First-principles data

MACE-MPA-0 (machine-learned potential) predicts that MnPtSi2 in No. 4 has an average volume per atom of 13.0 Å^3/atom. MACE-MPA-0 (machine-learned potential) gives B2 PdAl in No. 221 (-0.5% uniaxial strain along [111]) an average volume per atom of 14.3 Å^3/atom. hybrid DFT (HSE06) gives Mg2AgAlTe4 in No. 121 (-1.5% biaxial strain in the (100) plane) an average volume per atom of 31.9 Å^3/atom. hybrid DFT (HSE06) predicts that BaSrS2O8 in No. 164 has an average volume per atom of 17.0 Å^3/atom. DFT-LDA gives Zn3CuO in No. 221 an average volume per atom of 12.8 Å^3/atom. PET-MAD-S 1.6 (machine-learned potential) predicts that CaAg4P2 in No. 166 has an average volume per atom of 18.9 Å^3/atom. MACE-MPA-0 (machine-learned potential) gives Ge2Si2C in Imm2 (at 4 GPa) (remark: doubtful: it relaxed to a cell whose proportions differ from the given one's by over 8%) an average volume per atom of 16.2 Å^3/atom. r²SCAN+D3(BJ) gives SnPtS2Te2 in No. 10 an average volume per atom of 25.7 Å^3/atom. DFT (PBEsol) gives Ti3AlTe6 in No. 148 an average volume per atom of 24.2 Å^3/atom. PET-MAD-S 1.6+D3(BJ) (machine-learned potential) gives Hg3Be5S7Se in No. 156 an average volume per atom of 18.3 Å^3/atom. hybrid DFT (HSE06) gives Sc3TiSn2N2 in No. 156 (-1.6% biaxial strain in the (0001) plane) an average volume per atom of 15.7 Å^3/atom. DFT (PBEsol) gives In2AlPAs2 in No. 6 an average volume per atom of 25.4 Å^3/atom. DFT (r2SCAN) gives Na6CdSn2 in C2/m (-3% biaxial strain in the (100) plane) an average volume per atom of 27.6 Å^3/atom. MEAM (force field) gives AlN in Fm-3m (-0.75% uniaxial strain along [001]) an average volume per atom of 8.5 Å^3/atom. When unstrained AlN (P63mc) is measured, the volume is 10.43 Å³/atom (diffraction). r²SCAN+D3(BJ) predicts that 1T-HfSe2 in P-3m1 has an average volume per atom of 25.1 Å^3/atom. hybrid DFT (HSE06) gives FrCs2Ag3Sb2 in R-3m an average volume per atom of 39.0 Å^3/atom.